HSE06@PBE predicts that BN (space group No. 216) (under biaxial strain of -4.5% in the (001) plane, other dimensions fixed) has a calculated min. direct gap of 10.82 eV. When BN (hexagonal (layered), P63/mmc) is measured, the smallest direct gap is 6.42 eV (film, 300 K, photocurrent excitation spectroscopy).
PBE0@PBE predicts that 2H-SnS2 (space group P-3m1) (-1% biaxial strain in the (0001) plane) has a calculated min. direct gap of 3.402 eV. In experiments on unstrained SnS2 (CdI2 type (C6), P-3m1), the smallest direct gap is 2.88 eV (direct transition, optical absorption).
GW (G₀W₀@PBE) gives GeSi3 (space group No. 156) (-1.5% axial strain in the [0001] direction) a calculated min. direct gap of 1.079 eV.
r²SCAN gives wurtzite GaN (space group P63mc) a calculated min. direct gap of 2.302 eV. In experiments on it, the band gap is 3.3 eV (wurtzite).
LDA (VWN) predicts that ScNiSb (space group No. 216) (in the ScPdSb lattice) has a calculated min. direct gap of 1.031 eV.
GW (G₀W₀@PBE) predicts that cubic ZnS (-1.5% axial strain in the [111] direction) has a calculated min. direct gap of 3.342 eV. In the lab, unstrained ZnS (zincblende, F-43m) shows a band gap of 3.68 eV (300 K).
PBEsol predicts that RbBiS2 (space group No. 166) has a calculated min. direct gap of 1.680 eV.
GLLB-SC predicts that HfSnS4 (space group No. 82) has a calculated min. direct gap of 3.114 eV.
GLLB-SC predicts that Rb2SiF6 (space group Fm-3m) has a calculated min. direct gap of 13.50 eV.
HSE06 gives PbFBr (space group P4/nmm) (on the lattice of BaFBr) a calculated min. direct gap of 3.358 eV.
GW (G₀W₀@PBE) predicts that GaAlN2 (space group No. 156) ((11-20)-plane biaxial strain: +2%) has a calculated min. direct gap of 3.839 eV.
HSE06@PBE predicts that fluorite-type SrCl2 (at 1.5 gigapascals) has a calculated min. direct gap of 6.817 eV. Experiment gives SrCl2 (Fm-3m) at ambient pressure a band gap of 7.5 eV.
r²SCAN gives In2AlP3 (space group No. 119) a calculated min. direct gap of 1.788 eV.
PBEsol+D3(BJ) gives α-Mg3Sb2 (remark: doubtful: the gap is so narrow that the bands may be crossed or inverted) a calculated min. direct gap of 1.061 eV.
HSE06@PBE gives rutile-type MgH2 (shear strain of +2.25% between the [001] and [100] directions) a calculated min. direct gap of 5.767 eV.
HSE06 gives Cu3TaSe4 (space group No. 215) a calculated min. direct gap of 2.980 eV.